Computed values

formula  space group  system  method  remark  result  measured
CsSbCl₃  Pm3̄m, no. 221  (111) surface plane  r2SCAN+rVV10  perhaps lowered by a distortion  surface energy γ 0.07 J/m^2  -
Gd2Y2O4TeF2  P21/c  -  r2SCAN meta-GGA  -  atomic volume 16.7 Å^3/atom  -
CaCu2O2  I41/amd  -  r2SCAN+U  -  magnetic moment 0.00 μ_B/atom  -
ZrNb₇  P4/mmm, no. 123  (421) surface plane  r2SCAN meta-GGA  -  workfunction 3.70 eV  -
Zr₂Tc₂C₃  C2/m, no. 12  -  GGA-PBEsol  -  calculated E_g 0.00 eV  -
Ru₇B₃  P6₃mc, no. 186  -  r2SCAN, at 300 K with vibrations  -  r2SCAN volume at 300 K including vibrational effects 11.42 Å^3/atom  volume 11.37 Å³/atom (diffraction)
LiCaBiN₂  Pmmm, no. 47  -  r2SCAN meta-GGA  -  enthalpy of formation -0.46 eV per atom  -
FeNb₁₁O₁₂  I4/mmm, no. 139  gap: HSE06, wavelength: 365, period: 100, width: 30, height: 150  Meep, on r2SCAN+U  -  wire-grid extinction ratio (ER) at λ = 365 nm 20.7 dB; wire-grid transmission for the passed polarisation at 365 nm 64 %  -
Be6SiO8  I-42m  -  HSE06 hybrid DFT  -  calculated smallest valence-to-conduction band separation at the same k-point 8.57 eV  -
Cs₈HgTl₄In₆  R3c, no. 161  -  HSE06 hybrid DFT  -  calculated smallest valence-to-conduction band separation at the same k-point 0.42 eV; calculated band gap in the presence of spin-orbit coupling 0.38 eV  -
zirconium(IV) nitride  Fd3̄m, no. 227  -  r2SCAN meta-GGA  -  enthalpy of formation -1.76 eV per atom  -
Be₂GaN  P6₃/mmc, no. 194  (101̄2) surface plane  r2SCAN meta-GGA  -  surface energy γ 0.62 J/m^2  -